First-principles data

At the r2SCAN level, B4P2AsSb (Pmm2) (+1% uniaxial strain along [001]) (remark: without LO-TO splitting) shows an ω_max(Γ) of 734 cm-1.
According to PET-OMat-S (machine-learned potential), MgY₄ScRu₂ (R-3m, No. 166) (remark: without LO-TO splitting) has an ω_max(Γ) of 251 cm-1.
According to PET-OMAD-S (machine-learned potential), zinc silicon nitride (R3m, No. 160) (remark: without LO-TO splitting) has an ω_max(Γ) of 1004 cm-1.
According to PBEsol, SnSi₃O₈ (P2/m, No. 10) (+0.75% uniaxial strain along [001]) (remark: without LO-TO splitting) has an ω_max(Γ) of 914 cm-1.
At the SevenNet-l3i5 (machine-learned potential) level, RuNiAl₃ (I4mm, No. 107) (remark: without LO-TO splitting) shows an ω_max(Γ) of 411 cm-1.
According to PBEsol, AlBN₂ (P-4m2, No. 115) (remark: without LO-TO splitting) has an ω_max(Γ) of 940 cm-1.
At the PBEsol level, a nanosheet of Sn₂SSe (remark: without LO-TO splitting) shows an ω_max(Γ) of 273 cm-1.
According to PBEsol, trimagnesium diantimonide (P-3m1, No. 164) (-1% biaxial strain in the (11-20) plane) (remark: without LO-TO splitting) has an ω_max(Γ) of 248 cm-1.
At the PBEsol level, YCu₂GaO₄ (P-3m1, No. 164) (remark: without LO-TO splitting) shows an ω_max(Γ) of 733 cm-1.
Experimentally, MgSiN2 (wurtzite-derived orthorhombic, Pna21) has a highest zone-centre phonon of 1026 cm⁻¹ (powder, Raman). At the PBE level, magnesium silicon nitride (P3m1, No. 156) (remark: without LO-TO splitting) shows an ω_max(Γ) of 1024 cm-1.
At the PBEsol level, a nanosheet of InBCO (remark: without LO-TO splitting) shows an ω_max(Γ) of 837 cm-1.
According to r2SCAN, TiTaCN (P4/mmm, No. 123) (remark: without LO-TO splitting) has an ω_max(Γ) of 611 cm-1.
According to PET-OMAD-S (machine-learned potential), platinous sulfide (P4₂/mmc, No. 131) (+0.5% biaxial strain in the (100) plane) (remark: without LO-TO splitting) has an ω_max(Γ) of 456 cm-1.
According to GFN1-xTB (tight binding), WMoSe₄ (P-6m2, No. 187) (-1.5% uniaxial strain along [0001]) (remark: without LO-TO splitting) has an ω_max(Γ) of 305 cm-1.
According to PET-MAD-S 1.6+D3(BJ) (machine-learned potential), HfGeS3Se (P3m1) (remark: without LO-TO splitting) has an ω_max(Γ) of 389 cm-1.
At the MACE-MPA-0 (machine-learned potential) level, Al₅SbAs₄ (R3m, No. 160) (remark: without LO-TO splitting) shows an ω_max(Γ) of 357 cm-1.